Calculated properties

HfO2, nanosheet / LAK (remark: doubtful) / electron effective mass m* 1.69 m_e
CaFe2F8 (I422) / r²SCAN / total magnetic moment per atom 0.00 μB per atom
Li2HfN2 (P-3m1) / MS2 / calculated energy gap 2.07 eV
RuIn3 (P42/mnm), uniaxial strain ε = -1.5% along [001] / GLLB-SC / calculated minimum direct energy gap 0.822 eV
HfZrAlN3 (P3m1) / DFT-LDA / volume 10.3 Å3/atom
sinoite (Si2N2O) / WC / calculated energy gap 5.02 eV
BaPbO3 (Imma) / GGA-PBE / volume 16.5 Å3/atom; vs expt.: volume = 15.44 Å³/atom (diffraction)
CoFe2 (Fmmm), (001) biaxial strain, ε∥ = -3%, ε⊥ = 0 / GGA-PBEsol / total magnetic moment per atom 2.22 μB per atom
Ge15Si (P3m1) / Tersoff (force field) / volume 22.5 Å3/atom
Mn (Fm-3m) / GGA-PBEsol / bulk modulus 311 GPa; vs expt.: Mn (α, I-43m): bulk modulus = 120 GPa
Ti2CSe2 (I4/mmm), at 6 GPa / r2SCAN+D3(BJ) (remark: doubtful) / density of electronic states g(E) within roughly 0.2 eV on either side of the Fermi level 0.280 states/eV per atom
SrPt2 (Fd-3m) / r²SCAN / bulk modulus 128 GPa
In3Ga2AlP6 (Cm) / PET-MAD-S 1.6 (machine-learned potential) / ΘD (elastic) 356.2 K
2H-SiC (P63mc), (10-10) biaxial strain, ε∥ = +2.4%, ε⊥ = 0 / MEAM (force field) (remark: without LO-TO splitting) / highest optical phonon frequency at Γ 1179 1/cm; vs expt.: unstrained SiC (3-layer polytype, F-43m): highest zone-centre phonon = 795 cm⁻¹ (Raman)
α-Li2O, (001) biaxial strain, ε∥ = +3.6%, ε⊥ = 0 / GGA-PBEsol (remark: without LO-TO splitting) / highest optical phonon frequency at Γ 534 1/cm; vs expt.: unstrained Li2O (antifluorite, Fm-3m): highest zone-centre phonon = 520 cm⁻¹ (powder, Raman spectroscopy)
Ti3ReS7Te (P3m1) / rVV10 / formation energy -0.99 eV/atom
HfTi3O8 (Cmmm) / PET-OMat-S (machine-learned potential) / volume 11.2 Å3/atom
TaWS2Te2 (P-6m2) / DFT-LDA / density of electronic states g(E) within roughly 0.2 eV on either side of the Fermi level 0.585 states/eV per atom
BaNi2P2 (I4/mmm) / GGA-PBEsol / volume 17.8 Å3/atom
Ta3AlC2 MAX phase, uniaxial strain ε = -1% along [1-100] / PET-MAD-S 1.6 (machine-learned potential) / volume 13.1 Å3/atom; vs expt.: unstrained Ta3AlC2 (P63/mmc): volume = 13.18 Å³/atom (293 K, diffraction)
TiSiO4 (F-43m), F-43m starting geometry / GGA-PBEsol / Hill shear modulus 25.58 GPa / polycrystalline Young's modulus (Hill) 71.48 GPa / elastic constant C11 138.6 GPa / elastic constant C12 104.6 GPa / elastic constant C44 33.68 GPa
RbKNiF4 (P4/mmm) / r²SCAN / total magnetic moment per atom 0.00 μB per atom
Ir2Pb2O7 (Fd-3m), -1% (111) biaxial strain / GGA-PBEsol / volume 12.1 Å3/atom
Ca3BaS (Pm-3m) / GGA-PBE / density of electronic states g(E) within roughly 0.2 eV on either side of the Fermi level 0.964 states/eV per atom / Hill shear modulus 8.48 GPa / polycrystalline Young's modulus (Hill) 22.61 GPa / elastic constant C11 34.37 GPa / elastic constant C12 16.79 GPa / elastic constant C44 8.27 GPa